DFT results

When orthorhombic Cd₃MgS₂Se₂ (#42) is calculated with PBEsol, the harmonic mean of the directional hole effective masses is 0.323 m₀.
We ran rev-vdW-DF2 on orthoenstatite-type magnesium metagermanate and found that its harmonic mean of the directional hole effective masses is 6.149 m₀.
We ran rev-vdW-DF2 on orthorhombic fluorine (#69) (remark: doubtful) and found that its harmonic mean of the directional hole effective masses is 3.014 m₀.
In experiments on unstrained NiMoO4 (C2/m), the ordered moment is 1.45 μB (for Ni, 1.5 K, neutron powder diffraction). When alpha-nickel molybdate (biaxially strained by +2.4% in the (001) plane) is calculated with r2SCAN+rVV10, the harmonic mean of the directional hole effective masses is 1.363 m₀, the largest local magnetic moment (spin contribution) is 1.668 Bohr magnetons, the energy difference ΔE with respect to the unstrained lattice is 8.838 meV per atom and the average in-plane normal stress (+ tensile, − compressive) is 4.675 GPa.